Q: What does r2SCAN meta-GGA give for trigonal InGa5Sb6 [P3m1] (remark: doubtful: the gap is so narrow that the bands may be crossed or inverted)?
A: The theoretical Eg^dir is 0.064 eV.

Q: What does HSE06@PBE give for AgAsS2 [R-3m]?
A: The theoretical Eg^dir is 1.730 eV.
As measured, AgAsS2 (phase not stated) has a smallest direct gap of 2.14 eV (293 K, photoconductivity spectral maximum).

Q: What does GGA-PBE give for monoclinic GeCO4 [Cc] (using the SiCO4 cell parameters)?
A: The theoretical Eg^dir is 4.728 eV.

Q: What does DFT-LDA give for Sc2InGaSe6 [R3]?
A: The theoretical Eg^dir is 0.385 eV.

Q: What does AM05 give for hexagonal GaInY2O6 [P-6m2] ((0001) plane strained biaxially by +3%, remaining dimensions unchanged)?
A: The theoretical Eg^dir is 2.392 eV.

Task: estimate the HSE06+SOC result for InAlPAs [Pmm2].
Answer: theoretical Eg^dir 1.871 eV

Task: estimate the HSE06@PBE result for tetragonal HfZrO4 (HZO) [P4/mmm] (at a pressure of 2 GPa).
Answer: theoretical Eg^dir 5.244 eV

Q: What does GGA-PBEsol give for wolframite-type scandium tantalate (-1.5% [100] uniaxial strain)?
A: The theoretical Eg^dir is 4.037 eV.

Q: What does DFT-LDA give for monoclinic AlSc2N3 [C2/c]?
A: The theoretical Eg^dir is 1.430 eV.

Task: estimate the GLLB-SC result for monoclinic InSc2N3 [C2/m].
Answer: theoretical Eg^dir 3.497 eV

Q: What does HSE06@PBE give for monoclinic In3P2As [Cm]?
A: The theoretical Eg^dir is 0.918 eV.

Q: What does GW (G0W0@PBE) give for trigonal InBN2 [P3m1]?
A: The theoretical Eg^dir is 1.568 eV.

Q: What does GGA-PBEsol give for Ba3ZrSn2O9 [P4/mmm] (+1% uniaxial strain along [001], other dimensions held)?
A: The theoretical Eg^dir is 1.641 eV.

Q: What does GGA-PBE give for a sheet of SnSe2 (+3% biaxial strain in its plane)?
A: The theoretical Eg^dir is 1.088 eV.

Q: What does HSE06@PBE give for orthorhombic Ge3N2O3 [Cmc2_1]?
A: The theoretical Eg^dir is 2.739 eV.

Task: estimate the PBE0 result for Pb2ScNbO6 [P4/mmm].
Answer: theoretical Eg^dir 3.132 eV
When Pb2ScNbO6 (alloy, Pm-3m) is measured, the band gap is 3.2 eV (optical absorption edge).

Task: estimate the GW (G0W0@PBE) result for zinc-blende ZnSe.
Answer: theoretical Eg^dir 2.601 eV
Measurements on it find a band gap of 2.6 eV (0 K).

Q: What does GW (G0W0@PBE) give for rock-salt CsCl [Fm-3m]?
A: The theoretical Eg^dir is 7.654 eV.
Experimentally, CsCl (CsCl type, Pm-3m) has a band gap of 8.3 eV (mostly low-temperature values).

Q: What does HSE06@PBE give for CdSnPbBr6 [P312] (at 8 GPa)?
A: The theoretical Eg^dir is 1.721 eV.

Task: estimate the r2SCAN meta-GGA result for tetragonal SnTiPb2O6 [I4mm].
Answer: theoretical Eg^dir 2.566 eV

Task: estimate the GW (G0W0@LDA) result for SnSiC2 [P-4m2].
Answer: theoretical Eg^dir 2.665 eV

Q: What does HSE06@PBE give for Al2GaAs3 [I-4m2]?
A: The theoretical Eg^dir is 2.115 eV.

Q: What does LAK give for orthorhombic Al4PAs3 [Pmm2] (+1% equibiaxial strain in (001))?
A: The theoretical Eg^dir is 2.117 eV.

Q: What does B3LYP give for tetragonal K2ClBr [P4/mmm] (at a pressure of 3 GPa)?
A: The theoretical Eg^dir is 6.592 eV.